Benchmark for YbNi (Pnma)

Formation energy. Calculations give -0.263 eV/atom with GGA-PBEsol and -0.26 eV/atom with r²SCAN. Experiment gives -56 kJ/mol, or -0.2902 eV/atom (formation enthalpy, direct reaction calorimetry).